Simulation summary

LaYCu2S4 in P-3m1, No. 164
functional: BLYP
cell volume per atom: 29.3 A^3/atom

Sc6Tl2InS3 in C2/m, No. 12
functional: PBEsol
cell volume per atom: 20.3 A^3/atom

ordered Cs1.5K0.5LiP in Pm, No. 6
functional: PBEsol+D3
cell volume per atom: 31.3 A^3/atom

ZrNbSb in I4/mmm, No. 139
functional: TM
cell volume per atom: 20.8 A^3/atom

yttrium fluorosulfide in Pnma, No. 62
functional: r²SCAN+D3(BJ)+SOC
cell volume per atom: 19.0 A^3/atom
expt.: YSF (P63/mmc): volume 19.75 Å³/atom (diffraction)

CsRbLiRhBr6 in P3m1, No. 156
functional: PBEsol
cell volume per atom: 29.9 A^3/atom

MnCo2Ni2 in C2/m
functional: HISS
remark: doubtful
cell volume per atom: 12.6 A^3/atom

Cu5In in R32, No. 155
functional: r²SCAN
cell volume per atom: 13.0 A^3/atom

SrAl2HfO6 in R3
functional: HSE06
cell volume per atom: 10.5 A^3/atom

Hg6ZnS2Se5 in R3m
functional: Stillinger-Weber (force field)
cell volume per atom: 26.4 A^3/atom

TiTaMoAl in F-43m, No. 216
functional: r²SCAN
cell volume per atom: 16.3 A^3/atom

ordered HgS0.8Te0.2 in R3m, No. 160
functional: PET-MAD-S 1.6 (machine-learned potential)
cell volume per atom: 27.8 A^3/atom

ordered LaZn0.5Hg0.5HfAs3 in Pm, No. 6
functional: r²SCAN+D3(BJ)-ATM
cell volume per atom: 23.1 A^3/atom

Ge2CSi5 in I-4
functional: SevenNet-0 (machine-learned potential)
cell volume per atom: 18.1 A^3/atom

M-fergusonite lutetium niobate
functional: HSE06
cell volume per atom: 11.9 A^3/atom

zirconium monogermanide in Cmcm, No. 63
functional: r²SCAN
cell volume per atom: 18.8 A^3/atom